Simulation summary

L12 VRh3, ε_[001] = -1.2%, uniaxial | SCAN | cell volume per atom: 13.2 Å³/atom [observed: unstrained VRh3 (Pm-3m): volume 13.66 Å³/atom (diffraction)]
rhombohedral In3GaAl3Sb7 in No. 160 | PBE0-1/3+SOC | calculated energy gap: 1.46 eV
rhombohedral InGa6P5As2 in No. 160, ε_[11-20] = -1.5%, uniaxial | HSE (remark: without LO-TO splitting) | highest optical phonon frequency at Γ: 388 cm^-1
monoclinic scandium phosphate (ScPO4) in No. 13 | r²SCAN | theoretical density: 4.157 g/cm^3 | avg. NN distance rNN: 1.728 Å | lattice parameter a: 4.580 Å | b lattice parameter: 5.210 Å | lattice constant c: 4.705 Å | lattice parameter β (conventional cell): 95.37 ° [observed: ScPO4 (tetragonal, I41/amd): density 3.7 g/cm³]
tetragonal Au4Cd2Sn3BiSb2 in No. 121 | optB86b-vdW (remark: doubtful) | density of states N(E) averaged over approximately EF ± 0.4 eV: 0.390 states/eV per atom
monoclinic Sr2HfZr2O8 in No. 12 | HSE | ΔHf: -3.44 eV atom⁻¹
rhombohedral In2Al3N5 in No. 160 | DSH+SOC | calculated lowest direct band-gap energy E_dir: 2.502 eV
rhombohedral InGa3P3Sb in No. 160 | r²SCAN (remark: without LO-TO splitting) | highest optical phonon frequency at Γ: 365 cm^-1
rhombohedral cesium hexafluoroiodate(V) (CsIF6) in No. 148, -1% isotropic strain within the (10-10) plane | DFT-LDA | energy difference ΔE with respect to the unstrained lattice: 0.578 meV per atom | mean in-plane stress (negative in compression): -0.578 GPa
cubic HfPdZn2 in No. 216 | HSE (remark: without LO-TO splitting) | highest optical phonon frequency at Γ: 182 cm^-1
rhombohedral barium hexafluorosilicate (BaSiF6) in No. 166, ε_[0001] = +2%, uniaxial | HSE | calculated energy gap: 9.93 eV
trigonal InAl3N3Sb in No. 156 | RPA@r2SCAN | ΔHf: -1.02 eV atom⁻¹
rhombohedral Ga4BP4Sb in No. 160, at p = 3 GPa | r2SCAN+SOC | cell volume per atom: 19.4 Å³/atom
monoclinic Pb5HgSe6 in No. 12 | HSE | Hg-site bond length averaged over the 6 nearest neighbours: 2.941 Å
hexagonal Ni2Si3 in No. 194 | HSE | calculated energy gap: 0.00 eV
tetragonal YScV2O8 in No. 119 | GGA-PBEsol (remark: doubtful) | hole effective mass mh* harmonically averaged over directions: 4.169 m_0
monoclinic Lu2AgP2O in No. 12 | GGA-PBEsol | density of states N(E) averaged over approximately EF ± 0.4 eV: 0.085 states/eV per atom | G_VRH: 39.83 GPa | E_VRH: 105.9 GPa | Poisson's ratio from the Hill-averaged bulk and shear moduli: 0.329 | polycrystalline longitudinal sound velocity: 4.240 km/s | transverse elastic wave velocity in the polycrystal: 2.141 km/s
tetragonal In2AlAs2Sb in No. 119, at p = 4.5 GPa | r2SCAN0 | calculated energy gap: 2.01 eV
hexagonal Rb2Ag2SeTe in No. 187, -2% isotropic strain within the (10-10) plane | HSE (remark: without LO-TO splitting) | highest optical phonon frequency at Γ: 160 cm^-1
orthorhombic In3AlPSb3 in No. 38 | PET-MAD-S 1.6 (machine-learned potential) | bulk elastic modulus: 48 GPa
rhombohedral LiCaRuGa3 in No. 160, (0001) in-plane biaxial strain of +1.5%, no out-of-plane cell relaxation | HSE | lowest q = 0 optical phonon frequency ν_opt (minus sign if imaginary): 112.2 cm^-1
Heusler NbCo2Al, -0.8% isotropic strain within the (001) plane | HSE | lowest q = 0 optical phonon frequency ν_opt (minus sign if imaginary): 215.1 cm^-1
tetragonal LaAu2Zn2 in No. 139, uniaxial [001] strain of +1.5%, laterally clamped | r²SCAN | calculated energy gap: 0.00 eV
orthorhombic SbNO in No. 24 | revM11 | calculated energy gap: 7.61 eV